Task: estimate the PET-OMat-S (machine-learned potential) result for Ni3Al2 (P4/mmm, tetragonal) (+0.75% isotropic strain within the (001) plane).
Answer: strain energy 0.425 meV atom⁻¹ and average of the two in-plane principal stresses (tension taken as positive) 0.834 GPa

Task: estimate the HSE06@PBE result for a nanosheet of ordered WSe1.5Te0.5 (-3% in-plane uniaxial strain perpendicular to the shortest lattice vector) (remark: doubtful).
Answer: VBM depth below vacuum 5.28 eV

Q: What does PBEsol give for monoclinic Cu2GeS3?
A: The enthalpy of formation is -0.37 eV per atom.
In experiments on Cu2GeS3 (Cc), the formation enthalpy is -213.7 kJ/mol (298 K, EMF with Cu4RbCl3I2 solid electrolyte).

Q: What does PBEsol give for ScLaBiRuO6 (R3, rhombohedral)?
A: The crystallographic density Dx is 7.800 g cm⁻³, the nearest-neighbor distance averaged over all atoms is 2.097 Å, the a-axis lattice constant is 5.718 Å, the unit-cell edge length c is 13.31 Å and the average distance from the Ru site to its 6 nearest neighbors is 2.021 Å.

Q: What does PBEsol give for MnFe3Ni4 (P2/m, monoclinic)?
A: The atomic volume is 10.8 Å^3/atom.

Q: What does r2SCAN0 give for Pb3Ti2SnO9 (Pm) (+2.25% biaxial strain in the (001) plane)?
A: The calculated band gap is 4.49 eV.

Task: estimate the LDA result for ordered Ga0.4Al0.6Sb (Imm2, orthorhombic).
Answer: hole effective mass mh* harmonically averaged over directions 0.103 m_e

Task: estimate the r2SCAN+D3(BJ) result for a sheet of BN.
Answer: conduction band minimum below the vacuum level 0.80 eV

Task: estimate the PBE+D3(BJ) result for NbReS3Se (P3m1, trigonal).
Answer: atomic volume 18.5 Å^3/atom

Q: What does PBE+D3(BJ) give for AlOI (Pmmn, orthorhombic)?
A: The softest optical mode frequency at q = 0 (negative if unstable) is 49.80 cm-1, the ε∞ (isotropic average) is 4.634 and the orientationally averaged refractive index in the long-wavelength limit is 2.153.

Q: What does PBEsol give for Ta2NbSbO10 (Pmm2, orthorhombic)?
A: The enthalpy of formation is -2.38 eV per atom.

Task: estimate the PBEsol result for La2NiTi3O10 (I-4m2, tetragonal) (+3% isotropic strain within the (110) plane).
Answer: (110) out-of-plane strain -2.004 %

Task: estimate the PBE result for GdAuIn (P-62m, hexagonal) (remark: doubtful).
Answer: average DOS within approximately ±0.2 eV of the Fermi level 0.507 states/eV per atom and near-EF spin polarization -25.13 %

Q: What does PBE give for CaSnTi2O6 (Amm2, orthorhombic)?
A: The low-frequency dielectric constant is 21.1.

Task: estimate the GFN1-xTB (tight binding) result for ordered Hf0.25Ti0.75O2 (P2/m, monoclinic).
Answer: atomic volume 9.8 Å^3/atom

Task: estimate the PBEsol result for Hg3S2Se (Cc, monoclinic).
Answer: energy difference ΔE with respect to the Imm2 ordered configuration -0.242 meV atom⁻¹

Task: estimate the MACE-MPA-0 (machine-learned potential) result for TaWMoN3 (P-6, hexagonal).
Answer: enthalpy of formation -0.42 eV per atom

Task: estimate the PBE result for MgCdZn2O4 (Pm, monoclinic) (+1.6% isotropic strain within the (001) plane).
Answer: atomic volume 13.6 Å^3/atom

Task: estimate the PBE result for VF2 (P4_2/mnm, tetragonal) (+1% (001) biaxial strain, out-of-plane dimension fixed).
Answer: hole effective mass mh* harmonically averaged over directions 3.479 m_e, maximum site-projected spin moment 2.700 Bohr magnetons, strain energy 0.950 meV atom⁻¹ and average of the two in-plane principal stresses (tension taken as positive) 1.924 GPa

Q: What does r2SCAN+rVV10 give for Cs5Sr2Bi3 (I4/mmm, tetragonal) (remark: doubtful: it includes the strain energy of another functional's geometry)?
A: The enthalpy of formation is -0.70 eV per atom.

Q: What does PBE give for CrTaO4 (I4_1md, tetragonal) (antiferromagnetic order between adjacent (001) planes)?
A: The calculated direct band gap is 0.992 eV.
When CrTaO4 (alloy, P42/mnm) is measured, the band gap is 2.82 eV (UV-vis diffuse reflectance).

Task: estimate the rVV10 result for MoCrSe6 (Pm, monoclinic) (remark: doubtful).
Answer: average DOS within approximately ±0.2 eV of the Fermi level 0.252 states/eV per atom

Task: estimate the PBE result for ordered Mg0.5Hg0.5S (P-4m2, tetragonal).
Answer: electron effective mass m* 0.15 m_e

Q: What does SevenNet-0 (machine-learned potential) give for cubic CaRuO3 (Pm-3m, cubic)?
A: The longitudinal sound velocity vl (polycrystalline) is 6.636 km s⁻¹, the transverse wave speed cT in a polycrystalline solid is 2.817 km s⁻¹ and the θD from elastic constants is 412.1 K.
As measured, CaRuO3 (Pnma) has a Debye temperature of 370 K (calorimetric, from low-temperature T^3 term, 3 to 10 K).

Q: What does PBEsol give for TaMoN2 (P-6, hexagonal)?
A: The average DOS within approximately ±0.4 eV of the Fermi level is 0.458 states/eV per atom.

Task: estimate the r2SCAN result for Zr3Se (P6322).
Answer: average DOS within approximately ±0.2 eV of the Fermi level 0.641 states/eV per atom

Q: What does PBEsol give for IrTe2 (Pnnm, orthorhombic) (remark: without LO-TO splitting)?
A: The top zone-centre optical mode is 196 cm-1.

Task: estimate the PBE+D3(BJ) result for Ti2Sn2S7Se (P3m1) (+0.8% uniaxial strain along [1-100]).
Answer: a-axis lattice constant 3.560 Å, unit-cell edge length c 23.12 Å, crystallographic density Dx 4.184 g cm⁻³ and average transverse strain -0.173 %

Task: estimate the PET-OMAD-S+D3(BJ) (machine-learned potential) result for ScB5N6 (P-62m, hexagonal).
Answer: enthalpy of formation -1.08 eV per atom

Task: estimate the PBE result for MoCoSi4 (P4/mmm, tetragonal).
Answer: atomic volume 14.2 Å^3/atom

Q: What does LDA give for Ca3SiGe5 (R3, rhombohedral) (-2.4% (0001) biaxial strain, out-of-plane dimension fixed)?
A: The calculated band gap is 0.00 eV.

Q: What does PET-OMat-S+D3(BJ) (machine-learned potential) give for a nanosheet of Hf3S5Te?
A: The softest optical mode frequency at q = 0 (negative if unstable) is 46.21 cm-1.